Simulation summary

We ran SevenNet-l3i5 (machine-learned potential) on SnGeO4 in P21212 and found that its mean atomic volume is 11.0 A^3/atom.
We ran DFT (PBE) on Al4As3F3 in Cm and found that its calculated minimum direct band gap is 1.895 eV.
When the (1 1 1) facet of L12-ordered Au3Cu (6.9 Å thick layer) is calculated with CHGNet 0.3.0 (machine-learned potential), the surface energy per unit area is 0.40 J/m2.
We ran DFT (PBE) on niobium substituting for vanadium in ZrTi2VC4 in Pmmm, orthorhombic (1 in every 4 substituted) and found that its substitutional energy is -0.54 eV.
We ran DFT-LDA on a two-dimensional crystal of α-GeSe (1-layer-thick film) and found that its calculated minimum direct band gap is 1.062 eV. In the lab, GeSe (Pnma) shows a smallest direct gap of 1.52 eV (nanostructure, 4 layers, diffuse reflectance).
We ran DFT-LDA on Cd substituting for Bi (site 1 of 2) in ScBi2GaO6 in R3 (1 in 8) (remark: doubtful: it includes the strain energy of another functional's geometry) and found that its substitutional energy is 1.50 eV.
When Sb2MnFeO6 in R3, rhombohedral is calculated with DFT (PBEsol) (remark: not the ground state), the ΔEf is -1.36 eV/atom.
When the (11-20) facet of Si5CGe4 in R3m, rhombohedral (3.8 Å thick layer) is calculated with DFT (r2SCAN), the electron affinity (EA) is 4.56 eV.
When a two-dimensional crystal of Ga2TeSe in R3m, rhombohedral (1-layer-thick film) is calculated with rVV10 (remark: doubtful), the IP is 5.28 eV.
When monoclinic GeP is calculated with rev-vdW-DF2, the mean atomic volume is 20.7 A^3/atom. As measured, it has a volume of 20.75 Å³/atom (90 K, diffraction).
When ZrVSi2 in Pmn2_1, orthorhombic is calculated with DFT (PBE), the calculated band-gap energy is 0.00 eV.
When YSc5N6 in C2/m, monoclinic is calculated with DFT-LDA, the a-axis length is 10.55 angstrom, the lattice parameter b is 3.180 angstrom, the c lattice constant is 9.007 angstrom, the volumetric mass density is 4.831 g/cm³, the mean nearest-neighbour distance is 2.203 angstrom and the angle β between the conventional lattice vectors a and c is 115.2 deg.
When the (0001) surface of Ti3Se4 in P63/m (7.1 Å film) is calculated with DFT (PBE), the mean nearest-neighbour distance is 2.477 angstrom, the film thickness measured between the outermost atomic centers is 6.246 angstrom and the minimum nearest-neighbour distance is 2.440 angstrom.
We ran PBE+U on the (100) surface of rutile VO2 in P42/mnm (4.6 Å film) (remark: doubtful: it includes the strain energy of another functional's geometry) and found that its surface energy per unit area is 0.95 J/m2.
When the (1 1 0) facet of HfPdAl in F-43m, cubic (8.7 Å thick layer) is calculated with AM05, the calculated band-gap energy is 0.00 eV.
When CdMnTe2 in P-3m1, trigonal is calculated with DFT (PBEsol), the net magnetization is 1.18 μB per atom.